Calculated properties

crystal & symmetry & case & method & remark & total magnetic moment per atom [μ_B/atom] & experimental value \\
\hline
spinel CdCr$_2$Se$_4$ & - & under uniaxial strain of +1% in the [111] direction & GGA-PBE & - & 0.86 & unstrained CdCr2Se4 (spinel, Fd-3m): saturation moment per atom = 0.854 μB \\
L12 Fe$_3$Pt & - & - & r²SCAN & - & 2.32 & saturation moment per atom = 2.15 μB \\
CFeRe$_2$Sn & P4/mmm, tetragonal & - & revTPSS & not the ground state & 0.29 & - \\
chromium bismuth molybdenum antimonide CrBiMoSb$_3$ & Pm, monoclinic & [100] axis strained by +2.4%, remaining dimensions unchanged & GGA-PBEsol & - & 0.60 & - \\
chromium manganese nickel silicide Cr$_3$Mn$_3$Ni$_{16}$Si$_7$ & P1, triclinic & - & GGA-PBE & - & 0.02 & - \\
MnBi intermetallic & P6$_3$/mmc, hexagonal & under 4.5 GPa & revTPSS & - & 1.69 & MnBi (P63/mmc) at ambient pressure: saturation moment per atom = 1.98 μB (0 K) \\
FeCoPtNi intermetallic & Pmmm, orthorhombic & (001) in-plane biaxial strain of +1.6%, no out-of-plane cell relaxation & PW91 & - & 1.41 & unstrained Fe0.25Co0.25Ni0.25Pt0.25 (alloy, Fm-3m): saturation moment per atom = 1.464 μB (magnetization isotherm at 50 K) \\
WVS4 & P-6m2 & +0.5% biaxial strain in the (0001) plane & PBE+D3(BJ) & - & 0.13 & - \\
EuLa3Pt2Al14 & Imm2 & - & PBE+U & - & 0.35 & - \\
O3-type NaO$_2$Ru & - & under uniaxial strain of -3% in the [0001] direction & RPBE & - & 0.25 & - \\
manganese zinc selenide MnZnSe$_2$ & P3m1, trigonal & -0.8% equibiaxial strain in (11$\bar{2}$0) & BLYP & - & 1.25 & - \\
MoSn2S6 & C2/m & - & LDA (VWN) & - & 0.00 & - \\
CeH₃O₃ & #176 & - & HSEsol & - & 0.14 & - \\
CoPtCu$_2$ intermetallic & Pmmm, orthorhombic & - & WC & - & 0.51 & - \\
MnAu2 & I4/mmm & +2.4% biaxial strain in the (001) plane & optB86b-vdW & - & 1.33 & unstrained MnAu2 (tetragonal, I4/mmm): saturation moment per atom = 1.13 μB (in a saturating field, field-induced ferromagnetic state, fields up to 300 kOe, pulsed-field magnetization) \\
Mn4HgPb & P-6m2 & +1.2% biaxial strain in the (10-10) plane & revTPSS & - & 0.04 & - \\